Ir3AsS4 (Cc) / DFT (r2SCAN) / formation energy per atom -0.51 eV atom⁻¹
Ba3Rh(CN)3 (P63/m) / DFT (r2SCAN) / formation energy per atom -0.74 eV atom⁻¹
Ag3PS4 (silver tetrathiophosphate) (Pmn21) / r2SCAN+rVV10 / formation energy per atom -0.25 eV atom⁻¹
AuBr (gold monobromide) (P42/ncm) / r2SCAN+rVV10 / formation energy per atom -0.11 eV atom⁻¹; vs observed: formation enthalpy -0.07255 eV/atom (powder, 298.15 K, evaluated thermochemical table)
K2Pt2In (P4/mbm) / DFT (r2SCAN) / formation energy per atom -0.25 eV atom⁻¹
GdPdAuIn (R-3m) / DFT (r2SCAN) / formation energy per atom -0.77 eV atom⁻¹
Co5NiPt2 (Amm2) / DFT (r2SCAN) / formation energy per atom -0.11 eV atom⁻¹
Li6BaSnO6 (R-3m) / DFT-PBE / formation energy per atom -1.96 eV atom⁻¹
Li5NiSb2 (P-4m2) / DFT (r2SCAN) / formation energy per atom -0.56 eV atom⁻¹
BaRhPt3Au (P-6m2) / DFT (r2SCAN) / formation energy per atom -0.45 eV atom⁻¹
NaBaRh (Cmcm) / r2SCAN+rVV10 / formation energy per atom -0.09 eV atom⁻¹
MnPd3Al2 (P-3m1) / DFT (r2SCAN) / formation energy per atom -0.77 eV atom⁻¹
LiAlO2 (lithium aluminum oxide) (R3m) / DFT-PBE / formation energy per atom -2.68 eV atom⁻¹; vs observed: LiAlO2 (P41212): formation enthalpy -1190 kJ/mol (298 K, Kubaschewski's thermochemical tables)
CsNaMgI4 (I222) / DFT (r2SCAN) / formation energy per atom -1.45 eV atom⁻¹
CuFe2TiS4 (P-42c) / DFT (r2SCAN) / formation energy per atom -0.78 eV atom⁻¹
K4Li2Y3H11 (I4mm) / DFT-PBE / formation energy per atom -0.43 eV atom⁻¹
CaMgZnAs2 (P2/m) / DFT (r2SCAN) / formation energy per atom -0.97 eV atom⁻¹
Lu3RhPd2Ga3 (P-62m) / DFT (r2SCAN) / formation energy per atom -0.91 eV atom⁻¹
Ce2NiGe6 (C2/m) / DFT (r2SCAN) / formation energy per atom -0.57 eV atom⁻¹
SiH3(NH2) (Cmc21) / r2SCAN+D4 / formation energy per atom -0.21 eV atom⁻¹
Na2Pd(SeO4)2 (P-1) / DFT-PBE / formation energy per atom -0.98 eV atom⁻¹
MnPd2F6 (Cmmm) / r2SCAN+U / formation energy per atom -1.93 eV atom⁻¹
Cs2LiScP2 (Ibam) / HSEsol / formation energy per atom -0.88 eV atom⁻¹
MgFeGa2 (Pnma) / DFT (r2SCAN) / formation energy per atom -0.05 eV atom⁻¹